1. LaCuAlSi2 [I-4m2], neutral Al vacancy, 25-atom cell, from the pure elements: r2SCAN+SOC (remark: doubtful: it includes the strain energy of another functional's geometry) formation energy E_f 0.56 eV
2. Mg4IrPdGe2 [P-6m2], neutral Mg vacancy (next to 3 Ge, 1 Ir, 4 Mg and 3 Pd), 32-atom cell: r2SCAN meta-GGA average DOS within approximately ±0.4 eV of the Fermi level 0.235 states/eV per atom
3. Co4Ag5Cu3 [P3m1], Fe_Co center (next to 9 Co and 3 Cu), 25% Fe doping: r2SCAN meta-GGA average DOS within approximately ±0.4 eV of the Fermi level 0.578 states/eV per atom, spin polarisation in the vicinity of the Fermi level -54.13 %, total spin magnetic moment of the cell 8.756 μB, maximum site-projected spin moment 2.977 μB
4. ZrMoO4 [I41/amd]: DFT-LDA (remark: doubtful: it includes the strain energy of another functional's geometry) ΔE_f -2.88 eV/atom
5. TaMo10(110) surface [C2/m], d_slab = 4.1 Å: PBEsol+DMFT max. long-lived d moment (PM state) 0.153 μB, instantaneous d-shell moment (maximum over sites) 1.795 μB, quasiparticle mass enhancement factor m*/m_b 1.126
6. ordered GeHf0.5Ti0.5O3(11-20) surface [R3m], d_slab = 11.2 Å: TM conduction band minimum below the vacuum level 2.72 eV
7. Mg2YAg, (110) film, about 7 Å thick: DFT (PBEsol) unit-cell parameter a 4.962 Å, lattice constant b 7.018 Å, mean nearest-neighbor separation 2.905 Å, vertical height h between the lowest and highest atoms 6.002 Å
8. Ag3AsO4 [R3c], H substituting for O (1-fold site), 1 in 16: HSE06 hybrid DFT calculated width of the largest electronic gap close to E_F 1.514 eV, calculated E_LUMO − E_HOMO 0.000 eV; vs expt.: undoped Ag3AsO4 (P-43n): band gap 1.55 eV (powder, diffuse reflectance)
9. CaPb2O2Cl2, Sn_Pb center in a sheet, 1 of 10 replaced: r2SCAN meta-GGA (remark: doubtful) ionization potential 6.07 eV
10. Ca2LaN2(11-20) surface [R-3m], d_slab = 7.4 Å: r2SCAN meta-GGA average DOS within approximately ±0.2 eV of the Fermi level 0.180 states/eV per atom
11. nickel metasilicate [C2/c]: PBEsol+DMFT max. long-lived d moment (PM state) 1.894 μB, instantaneous d-shell moment (maximum over sites) 1.922 μB
12. ordered Mg4Ta0.5Nb1.5O9 [P3]: r2SCAN meta-GGA mixing enthalpy with respect to P-3c1 Mg4Ta2O9 and P-3c1 Mg4Nb2O9 -0.171 meV atom⁻¹
13. La5AgS8 [I-4], Ag_La× center (site 2 of 2), 28-atom supercell, elemental reference states: SevenNet-l3i5+D3(BJ) (machine-learned potential) formation energy E_f 6.16 eV
14. Cs2PoI6 [Fm-3m], Hf_Po center, 1 of 4 replaced: HSE06 hybrid DFT calculated width of the largest electronic gap close to E_F 2.291 eV, calculated E_LUMO − E_HOMO 2.291 eV
15. KNaNb2O6 [Pm], Sr substituting for K, 1 in 4: HSE06 hybrid DFT (remark: doubtful: the k-mesh, or the interpolation on it, may be too coarse) calculated width of the largest electronic gap close to E_F 2.856 eV
16. Ca6VO8 [Fm-3m]: SCAN+rVV10 magnetic moment 0.07 μB per atom
17. Co2Al3Si [Fd-3m], C_i× center, 24-atom supercell: PBEsol+DMFT max. long-lived d moment (PM state) 0.076 μB, instantaneous d-shell moment (maximum over sites) 1.322 μB
18. Ga7As3Sb4 [Cm], Sb_Ga× center (site 4 of 7), 42-atom supercell, elemental reference states: HSE06 hybrid DFT (remark: doubtful: it includes the strain energy of another functional's geometry) formation energy E_f 1.91 eV
19. ordered HfS1.6Se0.4, 2D form: HSE06 hybrid DFT ionization potential 6.74 eV
20. ordered Ga0.6Al0.4P0.8Sb0.2(010) surface [Cm], d_slab = 7.9 Å: HSE06 hybrid DFT calculated energy band gap 1.77 eV
21. SnLa2PbO6 [R3]: DFT (PBEsol) calculated energy band gap 2.78 eV
22. Ga2B3N3As2 [Cm]: r2SCAN meta-GGA average DOS within approximately ±0.4 eV of the Fermi level 0.143 states/eV per atom
23. Sc2RuZn4 [P4/nmm], Ga_Zn center, 1 of 16 replaced: DFT (PBEsol) substitutional energy -0.39 eV
24. Ir2PdSi2(100) surface [P4/mbm], d_slab = 17.5 Å: DFT (PBEsol) calculated energy band gap 0.00 eV